{"formula": "WSeS", "sg": "Cm", "case": "-2% biaxial strain in the (001) plane", "xc": "PET-OMAD-S+D3(BJ) (machine-learned potential)", "volume [Å³ per atom]": 17.2}
{"formula": "Hf5S3Se7", "sg": "Cm", "xc": "optB86b-vdW", "calculated band gap [eV]": 0.41}
{"formula": "trigonal SnPt2S6", "sg": "P-3m1", "xc": "PBE+D3(BJ)", "remark": "without LO-TO splitting", "highest zone-center phonon frequency [cm⁻¹]": 352}
{"formula": "LuOs2Si2", "sg": "I4/mmm", "xc": "GGA-PBE", "density [g/cm³]": 12.27, "mean distance to the nearest neighbour [Å]": 2.549, "lattice constant a [Å]": 4.156, "lattice constant c [Å]": 9.583, "mean distance from the Lu site to its 18 nearest neighbours [Å]": 3.220, "measured": "a = 4.12, c = 9.573 Å"}
{"formula": "hexagonal Ge3Si3N8", "sg": "P-6", "case": "+1.5% (0001) biaxial strain", "xc": "GGA-PBEsol", "remark": "doubtful", "hole mass (harmonic mean over directions) [m_e]": 2.476, "energy relative to the unstrained cell [meV/atom]": 7.146}
{"formula": "hexagonal SrIn2As2", "sg": "P6_3/mmc", "case": "uniaxial [11-20] strain of -3.6%, laterally clamped", "xc": "GGA-PBEsol", "remark": "without LO-TO splitting", "highest zone-center phonon frequency [cm⁻¹]": 214}
{"formula": "tetragonal YNbO4", "sg": "P-4m2", "xc": "GGA-PBEsol", "calculated band gap [eV]": 1.66, "measured": "YNbO4 (C2/c): band gap = 4.4 eV (transmittance)"}
{"formula": "hexagonal Ge3Sn", "sg": "P6_3mc", "xc": "GFN1-xTB (tight binding)", "volume [Å³ per atom]": 26.2}
{"formula": "orthorhombic AlB5P6", "sg": "Amm2", "xc": "PBE+D3(BJ)", "volume [Å³ per atom]": 16.3}
{"formula": "HfZrSeS3O2", "case": "two-dimensional structure, biaxially strained in plane by +2%", "xc": "GGA-PBE", "remark": "doubtful", "ionization potential [eV]": 5.49}
{"formula": "rhombohedral Pb2STe", "sg": "R-3m", "case": "+0.5% (11-20) biaxial strain", "xc": "PET-OMAD-S (machine-learned potential)", "energy relative to the unstrained cell [meV/atom]": 0.375, "mean in-plane stress, positive in tension [GPa]": 0.406}
{"formula": "NbRu2Al", "sg": "Fm-3m", "xc": "DFT-LDA", "lowest optical phonon at the zone centre (negative if imaginary) [cm⁻¹]": 203.8}
{"formula": "trigonal Mg2SSe", "sg": "P3m1", "xc": "GW (G₀W₀@PBE)", "calculated smallest direct gap [eV]": 4.177}
{"formula": "trigonal TiPt3SSe7", "sg": "P3m1", "case": "+1.2% (11-20) biaxial strain", "xc": "PBE+D3(BJ)", "net magnetic moment [μB per atom]": 0.01}
{"formula": "trigonal Bi3FeO6", "sg": "P31c", "xc": "PBE+U", "formation energy [eV per atom]": -1.46}
{"formula": "tetragonal Sc2AlGaSb4", "sg": "P4/mmm", "xc": "GGA-PBE", "formation energy [eV per atom]": -0.37}
{"formula": "Hf3SnS8", "sg": "I-42m", "xc": "PET-OMAD-S (machine-learned potential)", "remark": "without LO-TO splitting", "highest zone-center phonon frequency [cm⁻¹]": 398}
{"formula": "monoclinic CsVAs2Te7", "sg": "C2", "xc": "vdW-DF-C09", "largest spin moment on one atom [μB]": 2.032}
{"formula": "In5BP6", "sg": "Cm", "xc": "GGA-PBEsol", "remark": "without LO-TO splitting", "highest zone-center phonon frequency [cm⁻¹]": 581}
{"formula": "GeSi3", "sg": "P3m1", "xc": "GGA-PBEsol", "volume [Å³ per atom]": 21.0}
{"formula": "orthorhombic Cr3Hf2ZrN6", "sg": "Amm2", "case": "at 4 gigapascals", "xc": "GGA-PBEsol", "lattice constant a [Å]": 4.344, "lattice constant b [Å]": 4.346, "lattice constant c [Å]": 12.86, "density [g/cm³]": 9.414, "mean distance to the nearest neighbour [Å]": 2.071, "shortest distance from Zr to its first shell of neighbours [Å]": 2.174}
{"formula": "D03 Ni3Sn", "xc": "DFT-LDA", "density of states within about 0.2 eV of the Fermi level [states/eV per atom]": 0.718, "mean Fermi velocity [10⁵ m/s]": 4.611}
{"formula": "cubic TiSiO4", "sg": "F-43m", "xc": "GGA-PBE", "volume [Å³ per atom]": 20.9}
{"formula": "GeSi3O8", "sg": "Cmmm", "xc": "GGA-PBEsol", "lattice constant a [Å]": 5.988, "lattice constant b [Å]": 6.034, "lattice constant c [Å]": 5.466, "density [g/cm³]": 4.790, "mean distance to the nearest neighbour [Å]": 1.781, "shortest distance from Si to its first shell of neighbours [Å]": 1.763}